Calculations on tetragonal K2SnCl6 (P4/mnc) (+3% uniaxial strain along [001]) with DFT-PBE yield an E(ε) − E(0) of 0.822 meV atom⁻¹ and a σ_uniaxial (tensile > 0) of 0.349 GPa.
With PET-OMat-S (machine-learned potential), we obtain for SnGeSi4N8 (Pm, #6) a V/N of 11.9 Å³/atom.
Calculations on indium gallium aluminum nitride (InGa3Al2N6) (P3m1, #156) ((0001) plane strained biaxially by +2.25%) with DFT-PBE yield a unit-cell parameter a of 3.314 angstrom, a lattice parameter c of 15.73 angstrom, a density of 5.129 g/cc, an avg. NN distance r_NN of 1.964 angstrom, a minimum first-shell distance around Ga of 1.978 angstrom and a first-shell Ga bond distance (max.) of 2.012 angstrom.
With DFT-PBE, we obtain for mercury bismuth oxide (HgBi2O6) (P4_2/mnm, #136) a density of 8.835 g/cc, an avg. NN distance r_NN of 2.177 angstrom, a unit-cell parameter a of 5.051 angstrom, a lattice parameter c of 10.53 angstrom and an average distance from the Hg site to its 6 nearest neighbors of 2.296 angstrom.
With PET-OMat-S (machine-learned potential), we obtain for NbW2Re intermetallic (P4mm, #99) a V/N of 16.4 Å³/atom.
With PBE0@PBE, we obtain for LaYAl2O6 (I-42m) (+2.4% uniaxial strain along [110]) a calculated smallest valence-to-conduction band gap at the same k-point of 6.222 eV.
With GFN1-xTB (tight binding), we obtain for cobalt nickel silicide (Co3Ni2Si10) (C2/m, #12) (under uniaxial strain of +2% in the [010] direction) an E(ε) − E(0) of 2.023 meV atom⁻¹ and a σ_uniaxial (tensile > 0) of 2.143 GPa.
With BKS (force field), we obtain for orthorhombic tridymite (SiO2) (C222_1, #20) ((100) plane strained biaxially by +1%) an E(ε) − E(0) of 0.808 meV atom⁻¹ and an avg. in-plane stress (+ = tension) of 0.845 GPa.
With DFT-PBE, we obtain for Zn2SnGeO6 (R3, #146) (pressurized to 16 GPa) a unit-cell parameter a of 5.108 angstrom, a lattice parameter c of 13.46 angstrom, a density of 6.848 g/cc, an avg. NN distance r_NN of 1.930 angstrom, a minimum first-shell distance around O of 1.872 angstrom and a first-shell O bond distance (max.) of 2.210 angstrom.
Calculations on zinc hafnium oxide (ZnHfO3) (R3c, #161) with optB88-vdW yield a calculated energy gap of 3.82 eV.
Calculations on ordered GaTe0.5S0.5 (R-3m, #166) with DFT-r2SCAN yield a density of 5.791 g/cc, an avg. NN distance r_NN of 2.736 angstrom, a unit-cell parameter a of 3.931 angstrom, a lattice parameter c of 19.23 angstrom and an average distance from the Ga site to its 6 nearest neighbors of 2.781 angstrom.
Calculations on ordered GaSn0.75Ge0.25 (I-42m, #121) with DFT-r2SCAN yield an enthalpy of formation of 0.17 eV per atom.
With rSCAN, we obtain for PbCdSSe (P4/mmm, #123) an electronic DOS in a window of about ±0.2 eV centered on the Fermi energy of 0.117 states/eV per atom.
With SevenNet-l3i5 (machine-learned potential), we obtain for cubic perovskite BaZrO3 (initial symmetry R3m) a V/N of 15.4 Å³/atom. Experiment gives BaZrO3 (Pm-3m) a volume of 14.73 Å³/atom (diffraction).
With DFT-PBE, we obtain for Zr6AlSiC4 (P-6m2, #187) (at the lattice parameters of Ti6AlSiC4) a calculated energy gap of 0.00 eV.
Calculations on zinc-blende InP (F-43m, #216) ((001) plane strained biaxially by -2%) with WC yield a hole eff. mass (directional harmonic avg.) of 0.074 m_e. As measured, unstrained InP (F-43m) has a hole mass of 0.6 m_e (298 K, density-of-states).
With DFT-r2SCAN, we obtain for MgSiN2 (P3m1) a density of 3.090 g/cc, an avg. NN distance r_NN of 1.778 angstrom, a unit-cell parameter a of 3.083 angstrom, a lattice parameter c of 5.251 angstrom and an average first-shell bond length around the Si site of 1.633 angstrom. In the lab, MgSiN2 (Pna21) shows a density of 3140 kg/m³ (ceramic, 300 K).
With PW91, we obtain for PdNi4 intermetallic (R-3m, #166) (treated as non-magnetic) (remark: doubtful: it includes the strain energy of another functional's geometry) a total energy relative to the FM-initialised calculation of 63.86 meV per Ni atom.
With DFT-PBEsol, we obtain for ordered Pt2Ge1.5Si1.5 (P-6m2, #187) an enthalpy of formation of -0.40 eV per atom.
Calculations on IrCo2 intermetallic (C2/c, #15) ((001) plane strained biaxially by -0.75%) with DFT-PBE yield a unit-cell parameter a of 7.706 angstrom, a b lattice parameter of 4.480 angstrom, a lattice parameter c of 4.919 angstrom, a density of 14.23 g/cc, an avg. NN distance r_NN of 2.552 angstrom and a minimum first-shell distance around Co of 2.551 angstrom.
Calculations on AgIn2 intermetallic (C2/m, #12) with DFT-PBEsol yield a V/N of 21.6 Å³/atom. Measurements on AgIn2 (I4/mcm) find a volume of 22.17 Å³/atom (diffraction).
With DFT-PBE, we obtain for PdNiPb intermetallic (P4/nmm, #129) a calculated energy gap of 0.00 eV.
With GFN1-xTB (tight binding), we obtain for hcp Cu (P63/mmc) (+2.4% biaxial strain in the (11-20) plane, other dimensions held) (remark: without LO-TO splitting) a highest phonon wavenumber at q = 0 (without LO–TO splitting) of 125 cm^-1.
With DFT-PBE, we obtain for gallium aluminum arsenide (GaAl2As3) (P3m1, #156) a calculated smallest valence-to-conduction band gap at the same k-point of 0.895 eV.
Calculations on thallium indium gallium selenide (Tl2InGaSe4) (I-42m, #121) (under uniaxial strain of +1.5% in the [001] direction) with DFT-PBE yield a calculated smallest valence-to-conduction band gap at the same k-point of 0.739 eV.
Calculations on ordered Zr0.25Ti0.75O2 (P2, #3) (under uniaxial strain of +0.8% in the [001] direction) with DFT-r2SCAN (remark: doubtful) yield a CBM effective mass of 4.43 m_e.
With DFT-PBE, we obtain for vanadium cobalt silicide (VCoSi) (F-43m, #216) an enthalpy of formation of -0.56 eV per atom.
With PET-OMat-S (machine-learned potential), we obtain for TaW3CN3 (P3m1, #156) an elastic modulus C44 of 115.7 GPa, a ν_VRH of 0.297, a polycrystalline longitudinal sound velocity of 6.056 km/s, a polycrystalline shear wave velocity of 3.252 km/s and a Θ_D (elastic) of 492.0 K.
With GW (G0W0 from PBEsol), we obtain for RuFeS4 (P2/m) a calculated smallest valence-to-conduction band gap at the same k-point of 1.060 eV.
Calculations on manganese ruthenium nickel germanide (MnRuNiGe) (F-43m, #216) with DFT-PBEsol yield a lowest zone-centre optic mode frequency (negative when imaginary) of 176.7 cm^-1.
With PET-MAD-S 1.6 (machine-learned potential), we obtain for CsPbBrI2 perovskite (P4/mmm, #123) a V/N of 47.8 Å³/atom. Experiment gives CsPbBrI2 (P21/m) a volume of 48.16 Å³/atom (295 K, diffraction).
With rVV10, we obtain for BiBr (C2/m) a V/N of 35.5 Å³/atom.